GGA-PBE gives Co2HfSi2W (Pmc2_1) a lattice constant a of 3.685 Å, a lattice constant b of 7.048 Å, a lattice constant c of 6.204 Å, a density of 11.06 g/cm³, a mean distance to the nearest neighbour of 2.394 Å and a shortest distance between two atoms of 2.259 Å.
GGA-PBE predicts that ordered Si0.5Ge0.5 (Imm2) (under -1.2% of biaxial strain in the (110) plane) has a lattice constant a of 3.921 Å, a lattice constant b of 3.991 Å and a lattice constant c of 5.545 Å.
GGA-PBEsol predicts that an Y atom occupying a Zr lattice site (site 2 of 2) in ordered Hf0.25Zr0.75O2 (Pmm2) (1 in 6) has a lattice constant a of 3.621 Å, a lattice constant b of 7.222 Å, a lattice constant c of 5.150 Å, a mean distance from the doped site to its 4 nearest neighbours of 2.238 Å and a change in volume per atom of 2.137 %.
GGA-PBE predicts that Rb4VS4 (P-43m) has a lattice constant a of 6.707 Å.
GGA-PBEsol predicts that silicon(IV) oxide (Fddd) has a lattice constant a of 4.734 Å, a lattice constant b of 9.486 Å and a lattice constant c of 14.79 Å.
GGA-PBEsol gives Se2TaTe2Zr (P2/m) a lattice constant a of 6.338 Å, a lattice constant b of 3.609 Å and a lattice constant c of 6.566 Å.
Experiment gives Ge2Mn2Th (I4/mmm) a = 4.09, c = 10.907 Å (ThCr2Si2 type, powder, X-ray diffraction). GGA-PBEsol gives Ge2Mn2Th (I4/mmm) a lattice constant a of 3.982 Å, a lattice constant c of 10.69 Å, a density of 9.549 g/cm³, a mean distance to the nearest neighbour of 2.547 Å and a shortest distance between two atoms of 2.407 Å.
rev-vdW-DF2 predicts that a Ge atom occupying a Sb lattice site (site 2 of 2) in ordered Sb2Se1.5Te1.5 (C2/m) (12.5% Ge) has a lattice constant a of 19.86 Å, a lattice constant b of 4.142 Å, a lattice constant c of 7.153 Å, a mean distance from the doped site to its 6 nearest neighbours of 2.928 Å and a change in volume per atom of -2.405 %.
GGA-PBEsol predicts that CoFe3Ni2 (P3m1) has a lattice constant a of 3.941 Å and a lattice constant c of 4.844 Å.
GGA-PBE predicts that AsBi7Se4 (P3m1) has a lattice constant a of 4.183 Å and a lattice constant c of 24.39 Å.
GGA-PBEsol predicts that a W atom occupying a Ta lattice site in ordered Ta0.5Nb0.5Sb (Imm2) (11.1% W) has a lattice constant a of 3.693 Å, a lattice constant b of 3.704 Å, a lattice constant c of 12.04 Å, a mean distance from the doped site to its 6 nearest neighbours of 2.755 Å and a change in volume per atom of -0.439 %.
Experimentally, unstrained SnO2 (rutile, P42/mnm) has a = 4.737, c = 3.186 Å (low temperature). GGA-PBEsol gives rutile tin(IV) oxide (P4_2/mnm) (under +2% of biaxial strain in the (001) plane) a lattice constant a of 4.857 Å and a lattice constant c of 3.179 Å.
In experiments on CsHSO4 (P21/c), a = 7.781, b = 8.147, c = 7.722 Å (single crystal, single-crystal X-ray diffraction, on the paper's own axes). r²SCAN predicts that CsHSO4 (P21/c) has a lattice constant a of 8.166 Å, a lattice constant b of 5.783 Å, a lattice constant c of 11.04 Å and a β of the conventional cell of 119.2 °.
GGA-PBE predicts that Zn substituting for Ni in C15 LaNi2 (Fd-3m) (1 in 16) has a lattice constant a of 7.410 Å, a mean distance from the doped site to its 6 nearest neighbours of 2.611 Å and a change in volume per atom of 1.542 %.
GGA-PBE gives a Mo atom occupying a Nb lattice site in C3HfNbW2 (R3m) (1 in 4) a lattice constant a of 3.135 Å, a lattice constant c of 30.19 Å, a mean distance from the doped site to its 3 nearest neighbours of 2.163 Å and a change in volume per atom of -0.869 %.
As measured, NbB2 (P6/mmm) has a = 3.089, c = 3.303 Å (AlB2 type (C32), ideal composition, X-ray diffraction) and a density of 6.97 g/cm³ (hexagonal). GGA-PBEsol predicts that hexagonal niobium diboride has a lattice constant a of 3.096 Å, a lattice constant c of 3.285 Å, a density of 6.972 g/cm³, a mean distance to the nearest neighbour of 2.001 Å and a shortest distance between two atoms of 1.788 Å.
Measurements on GeO2 (amorphous) find a density of 3.64 g/cm³. GGA-PBEsol predicts that germanium(IV) oxide (I4_1/amd) has a lattice constant a of 3.722 Å, a lattice constant c of 9.106 Å, a density of 5.508 g/cm³, a mean distance to the nearest neighbour of 1.878 Å and a mean distance from Ge to its 6 nearest neighbours of 1.895 Å.
GGA-PBE predicts that Bi substituting for Zr in Mg2Zr3O8 (P63mc) (1 in 6) has a lattice constant a of 6.471 Å, a lattice constant c of 9.449 Å, a mean distance from the doped site to its 6 nearest neighbours of 2.250 Å and a change in volume per atom of 1.951 %.
r²SCAN gives a Nb atom occupying a Ti lattice site in a sheet of S8SnTi3 (1 in 9) a lattice constant a of 7.040 Å, a height between the outermost atoms of 2.858 Å, a mean distance from the doped site to its 6 nearest neighbours of 2.470 Å and a change in area per atom of 0.916 %.
GGA-PBEsol gives NiPd (C2/m) a lattice constant a of 8.779 Å, a lattice constant b of 2.662 Å, a lattice constant c of 4.440 Å and a β of the conventional cell of 103.4 °.
GGA-PBE predicts that C2SiW (P3m1) has a lattice constant a of 3.113 Å and a lattice constant c of 11.14 Å.
r²SCAN gives a Si atom occupying an Al lattice site in AlAs3GaIn (P3m1) (25% Si) a lattice constant a of 4.130 Å, a lattice constant c of 10.04 Å, a mean distance from the doped site to its 4 nearest neighbours of 2.449 Å and a change in volume per atom of 0.337 %.
GGA-PBE predicts that a Fe atom occupying an Al lattice site in AlC2CdTi4 (P-6m2) (1 in 4) has a lattice constant a of 3.073 Å, a lattice constant c of 14.14 Å, a mean distance from the doped site to its 12 nearest neighbours of 2.966 Å and a change in volume per atom of -0.808 %.
GGA-PBEsol gives a Se atom occupying a P lattice site in AsIn3NP (P3m1) (1 in 4) a lattice constant a of 4.004 Å, a lattice constant c of 9.979 Å, a mean distance from the doped site to its 4 nearest neighbours of 2.672 Å and a change in volume per atom of 1.524 %.